Calculated properties

Task: estimate the PET-OMat-S (machine-learned potential) result for orthorhombic Ru$_3$Rh (Pmm2, orthorhombic).
Answer: mean atomic volume 13.8 Å³ per atom

Task: estimate the LDA result for orthorhombic YLiS$_2$O$_8$ (Amm2, orthorhombic) (at 10 GPa).
Answer: mean atomic volume 10.2 Å³ per atom

Measurements on unstrained InN (P63mc) find a volume of 15.39 Å³/atom (diffraction).
Task: estimate the MACE-MPA-0 (machine-learned potential) result for B1 indium(III) nitride (-0.8% uniaxial strain along [001]).
Answer: mean atomic volume 12.9 Å³ per atom

Q: What does MACE-MPA-0 (machine-learned potential) give for SnBi2Te4 (I-4m2)?
A: The mean atomic volume is 35.7 Å³ per atom.

Task: estimate the PBEsol result for orthorhombic zinc gallium selenide (Ama2, orthorhombic).
Answer: mean atomic volume 23.7 Å³ per atom

In the lab, InTe (Fm-3m) shows a volume of 29.22 Å³/atom (diffraction).
Task: estimate the r2SCAN result for TlSe-type indium monotelluride.
Answer: mean atomic volume 33.3 Å³ per atom

Experiment gives Ni (Fm-3m) a volume of 10.94 Å³/atom (293 K, diffraction).
Q: What does PBEsol give for nickel?
A: The mean atomic volume is 10.4 Å³ per atom.

In the lab, GeS2 (I-42d) shows a volume of 22.88 Å³/atom (diffraction).
Q: What does LDA give for germanium(IV) sulfide-II?
A: The mean atomic volume is 22.0 Å³ per atom.

Q: What does PBE+D3(BJ) give for trigonal WMoS$_3$Se (P3m1, trigonal) (-0.5% biaxial strain in the (0001) plane)?
A: The mean atomic volume is 17.8 Å³ per atom.

Task: estimate the LDA result for Si3As4 (P-43m).
Answer: mean atomic volume 21.3 Å³ per atom

Q: What does PBE give for orthorhombic MgMn$_6$P$_4$ (Amm2, orthorhombic)?
A: The mean atomic volume is 12.3 Å³ per atom.

When InBr (Cmcm) is measured, the volume is 32.67 Å³/atom (diffraction).
Q: What does r2SCAN give for orthorhombic indium(I) bromide (Cmcm, orthorhombic)?
A: The mean atomic volume is 32.5 Å³ per atom.

Q: What does PBE give for rhombohedral Zr$_3$Si$_3$N$_8$ (R3, rhombohedral) (-0.5% uniaxial strain along [0001])?
A: The mean atomic volume is 12.0 Å³ per atom.

In experiments on unstrained Ga2O3 (C2/m), the volume is 10.44 Å³/atom (273 K, diffraction).
Q: What does GFN1-xTB (tight binding) give for α-gallium(III) oxide (-1.2% biaxial strain in the (0001) plane)?
A: The mean atomic volume is 10.3 Å³ per atom.

Task: estimate the Stillinger-Weber (force field) result for Cd7S3Se2Te2 (Imm2) (-1% biaxial strain in the (010) plane).
Answer: mean atomic volume 27.7 Å³ per atom

Task: estimate the CHGNet 0.3.0 (machine-learned potential) result for trigonal Mg$_2$GeCo$_3$O$_6$ (P3m1, trigonal).
Answer: mean atomic volume 10.3 Å³ per atom

Task: estimate the PBE result for monoclinic LaY$_5$O$_9$ (Cm, monoclinic).
Answer: mean atomic volume 14.4 Å³ per atom

Task: estimate the SevenNet-0 (machine-learned potential) result for rhombohedral Pb$_7$S$_4$Se$_3$ (R-3m, rhombohedral) (-1% uniaxial strain along [11-20]).
Answer: mean atomic volume 28.3 Å³ per atom

Q: What does LDA give for tetragonal Pb$_4$As$_2$O (I4/mmm, tetragonal)?
A: The mean atomic volume is 25.2 Å³ per atom.

Q: What does PBE give for tetragonal MnCoPt$_3$Pd$_3$ (P-4m2, tetragonal)?
A: The mean atomic volume is 14.8 Å³ per atom.

Q: What does PBEsol give for SrFe2SnO6 (P4/mmm) (at 8 GPa) (remark: doubtful)?
A: The mean atomic volume is 10.4 Å³ per atom.

Q: What does r2SCAN+D3(BJ)-ATM give for CdSn2O3 (C2/m) (+1.2% uniaxial strain along [010])?
A: The mean atomic volume is 17.6 Å³ per atom.

Measurements on unstrained ZnO (P63mc) find a volume of 11.90 Å³/atom (293 K, diffraction).
Task: estimate the PW91 result for zinc(II) oxide (-1% uniaxial strain along [1-100]).
Answer: mean atomic volume 12.1 Å³ per atom

Task: estimate the PBE result for rhombohedral Li$_2$Si (R-3m, rhombohedral) (-2% uniaxial strain along [0001]).
Answer: mean atomic volume 16.8 Å³ per atom

Task: estimate the MACE-MPA-0 (machine-learned potential) result for monoclinic Hf$_5$C$_2$N$_3$ (C2/m, monoclinic) (-4.5% biaxial strain in the (001) plane).
Answer: mean atomic volume 11.2 Å³ per atom

Q: What does MACE-MPA-0 (machine-learned potential) give for tetragonal Ge$_3$STe$_2$ (I4/mmm, tetragonal)?
A: The mean atomic volume is 24.8 Å³ per atom.

Q: What does PBE give for tetragonal Zr$_2$OsCu (P4/mmm, tetragonal) (-0.8% uniaxial strain along [110])?
A: The mean atomic volume is 17.6 Å³ per atom.

Experimentally, PtFe (P4/mmm) has a volume of 13.80 Å³/atom (diffraction).
Q: What does PBE give for PtFe (Pm-3m) (remark: not the ground state)?
A: The mean atomic volume is 14.3 Å³ per atom.

Task: estimate the MACE-MPA-0 (machine-learned potential) result for tetragonal Na2TiMoO6 (P4/mmm, No. 123).
Answer: mean atomic volume 12.0 Å³ per atom

Task: estimate the PBE result for Sc3InAl2N6 (P4mm) (-0.8% biaxial strain in the (001) plane).
Answer: mean atomic volume 10.8 Å³ per atom

In experiments on unstrained LaAlO3 (R-3c), the volume is 11.05 Å³/atom (diffraction).
Task: estimate the r2SCAN result for rhombohedral LaAlO3 (R-3c) (+2% biaxial strain in the (0001) plane).
Answer: mean atomic volume 11.2 Å³ per atom

Q: What does vdW-DF-cx give for monoclinic CoPt$_3$GeSi$_3$ (Pm, monoclinic) (-1% biaxial strain in the (010) plane)?
A: The mean atomic volume is 14.5 Å³ per atom.